According to PBEsol, AgGaSiSe4 [I-4] has an average volume per atom of 24 Å3/atom.
According to r2SCAN+rVV10, MoCo [Pmma, orthorhombic] has an average volume per atom of 13 Å3/atom.
According to PBEsol0, B₂AsN [P4̄m2, tetragonal] has an average volume per atom of 9 Å3/atom.
According to r²SCAN, BaPbSe2 [R-3m] has an average volume per atom of 33 Å3/atom.
At the r²SCAN level, HfSi₂Ge₃N₈ [C2/m, monoclinic] shows an average volume per atom of 10 Å3/atom.
At the LDA level, Nb₂RuAg [P4/mmm, tetragonal] shows an average volume per atom of 16 Å3/atom.
According to PET-MAD-S 1.6+D3(BJ) (machine-learned potential), CaZn2S2Te [P3m1] has an average volume per atom of 26 Å3/atom.
At the HSE06 level, V₅Ru [Cmmm, orthorhombic] shows an average volume per atom of 13 Å3/atom.
At the r²SCAN level, L10 iron platinum [P4/mmm, tetragonal] (uniaxial [100] strain of +3%) shows an average volume per atom of 14 Å3/atom. When unstrained FePt (P4/mmm) is measured, the volume is 13.80 Å³/atom (diffraction).
At the vdW-DF3-opt2 level, NaGaGeS₄ [I4̄, tetragonal] shows an average volume per atom of 24 Å3/atom.
According to r2SCAN+rVV10, BaSrTa₂O₆ [P4/mmm, tetragonal] has an average volume per atom of 13 Å3/atom.
According to rSCAN, CsScS₂ [R3̄m, rhombohedral] has an average volume per atom of 26 Å3/atom.
According to LDA, MgCu2SiS4 [I-42m] has an average volume per atom of 18 Å3/atom. Measurements on MgCu2SiS4 (Pmn21) find a volume of 18.83 Å³/atom (293 K, diffraction).
At the LAK level, lithium indate [R3̄m, rhombohedral] shows an average volume per atom of 11 Å3/atom.
At the rMS-RPBEl level, Ba₂SrCu₆Al₃ [C2/m, monoclinic] shows an average volume per atom of 23 Å3/atom.
According to mBEEF, Ga₂Al₂N₃Sb [Cmm2, orthorhombic] has an average volume per atom of 14 Å3/atom.